First-principles data

crystal; symmetry; system; experimental value; method; remark; highest phonon wavenumber at q = 0 (without LO–TO splitting) [cm-1]
NbMoGe4; #123; -; -; GGA-PBEsol; without LO-TO splitting; 252
ZnO; #216; (001)-plane biaxial strain: +2.4%; unstrained ZnO (P63mc): highest zone-centre phonon 551.7 cm⁻¹ (single crystal, 10 K, inelastic neutron scattering); GGA-PBE; without LO-TO splitting; 364